DFT results

trigonal Al₄AsB₂Sb₅ (P3m1), under +6.75% shear between [0001] and [11̄00]; HSE06 hybrid DFT; calculated smallest direct gap: 0.398 eV
hexagonal BiPSc₂ (P6₃/mmc), +1.5% (112̄0) biaxial strain; HISS; calculated band gap: 0.00 eV
orthorhombic B₂NP (Pmc2₁), +3.6% (001) biaxial strain; r2SCAN meta-GGA; lowest optical phonon at the zone centre (negative if imaginary): 256.4 cm⁻¹; mean lattice thermal conductivity at 300 K: 32.58 W/(m K); mean lattice thermal conductivity at 300 K with a single isotope of each element: 33.81 W/(m K)
rhombohedral yttrium gallium hydride (YGaH₆) (R3̄m), +2% (0001) biaxial strain; r2SCAN meta-GGA; lowest optical phonon at the zone centre (negative if imaginary): -568.9 cm⁻¹
rhombohedral ordered Zn₀.₂Cd₀.₈S₀.₄Se₀.₆ (R3m), ε_biax = +2% in the (0001) plane, all other strains zero; AK13; calculated smallest direct gap: 1.971 eV
tetragonal ZnPtPd₂ intermetallic (P4/mmm); DFT (PBEsol); resistivity at 300 K: 12.6 μΩ cm
rhombohedral sodium niobium oxide (NaNbO₂) (R3m); r2SCAN meta-GGA; volume: 11.0 Å³ per atom [measured: NaNbO2 (P63/mmc): volume 11.01 Å³/atom (diffraction)]
CuC2N3 (Cmcm); HSE06+D3; longest distance from Cu to its first shell of neighbours: 1.809 Å
monoclinic Mg₆S₅Te (Cm); B3PW91; calculated band gap: 3.66 eV
orthorhombic N (C222₁), under an applied pressure of 3 GPa; rVV10 (remark: without LO-TO splitting); highest zone-center phonon frequency: 2324 cm⁻¹ [measured: N2 (Pa-3) at ambient pressure: highest zone-centre phonon 2328 cm⁻¹ (Raman)]
SrZnO2 (R-3m), -2% biaxial strain in the (10-10) plane; vdW-DF; calculated band gap: 2.23 eV [measured: SrZnO2 (Pnma): band gap 3.95 eV (nanostructure, optical absorption edge)]
tetragonal AgCu₂ intermetallic (I4/mmm); CHGNet 0.3.0 (machine-learned potential) (remark: doubtful: it relaxed to a cell whose proportions differ from the given one's by over 8%); volume: 13.9 Å³ per atom